First-principles data

compound; space group; system; method; remark; result; expt.
Co3Ni3Pt2; Pmmm; 1:1 superlattice; PBEsol+DMFT; -; calculated bandgap 0.0 eV; -
Zr4CoRh; P4/mmm; 1:1 superlattice; WC; -; net magnetic moment μ 0.1 Bohr magnetons per atom; -
Ba2BiSbO6; C2/m; 1 + 1 superlattice; hybrid DFT (HSE06); -; calculated bandgap 2.8 eV; -
Sn3Pb3S2Te4; Pm; -; DFT (r2SCAN); -; volume 32 Å³/atom; -
HfSiO4; I41/amd; -; hybrid DFT (HSE06); -; E_f -3.4 eV atom⁻¹; formation enthalpy = -2050.6 kJ/mol (hafnon (zircon structure), 298 K, drop solution calorimetry)
MgSiO3 post-perovskite; Cmcm; -; MACE-MPA-0 (machine-learned potential); -; volume 8 Å³/atom; MgSiO3 (Pbca): volume = 10.41 Å³/atom (diffraction)
CuAl2-type Ta2Ni; I4/mcm; -; LAK; -; "optical reflectivity at a wavelength of 589 nm 56.21 %; refractive index n (λ = 589 nm) 3.161; Im(ñ) at 589 nm 3.400; refractive index n (λ = 193 nm) 1.646; Im(ñ) at 193 nm 2.294"; -
CdPbZr6; P4/nmm; 2:2 superlattice; PET-MAD-S 1.6 (machine-learned potential); -; bulk modulus K 86 GPa; -
Ir2Sn2SeS; Pc; 2 + 2 superlattice; PET-OMat-S (machine-learned potential); -; θ_D from the mean sound velocity 313.9 K; -
ordered Sr0.5Ca0.5AuZn; P21/c; 2:2 superlattice; DFT (r2SCAN); -; "D_calc 8.070 g/cc; average nearest-neighbor distance 2.804 Å; length of lattice vector a 9.136 Å; unit cell dimension b 7.836 Å; lattice parameter c 7.501 Å; conventional unit-cell parameter β 90.03 degrees"; -
NbMoWAl; P4/mmm; 1:1 superlattice; PET-MAD-S 1.6 (machine-learned potential); -; "C44 117.0 GPa; Poisson's ratio ν_H in the Hill approximation 0.323; polycrystalline longitudinal sound velocity 5.364 km/s; polycrystalline transverse sound velocity 2.742 km/s; θ_D from the mean sound velocity 363.9 K"; -
Ir2CoNi; I-4m2; -; DFT-PBEsol; -; "electronic density of states near the Fermi level (within about 0.4 eV) 1.321 states/eV per atom; Voigt–Reuss–Hill shear modulus 174.0 GPa; Young's modulus (Voigt–Reuss–Hill average) 443.3 GPa; C11 468.6 GPa; C12 257.8 GPa; C13 238.2 GPa"; -
BaSr2CaIr4; Pm; 2 + 2 superlattice; DFT-PBEsol; -; volume 27 Å³/atom; -
AlB2-type LuB2; -; -; SevenNet-0 (machine-learned potential); -; "Voigt–Reuss–Hill shear modulus 106.8 GPa; Young's modulus (Voigt–Reuss–Hill average) 262.8 GPa; C11 332.5 GPa; C12 91.73 GPa; C13 90.37 GPa; C33 258.1 GPa"; -
CoCuPtAl2; Pmm2; 1:1 superlattice; DFT (r2SCAN); -; E_f -0.3 eV atom⁻¹; -
Pd2Pb2SeS; Pc; 2 + 2 superlattice; hybrid DFT (HSE06); doubtful: it includes the strain energy of another functional's geometry; E_f -0.4 eV atom⁻¹; -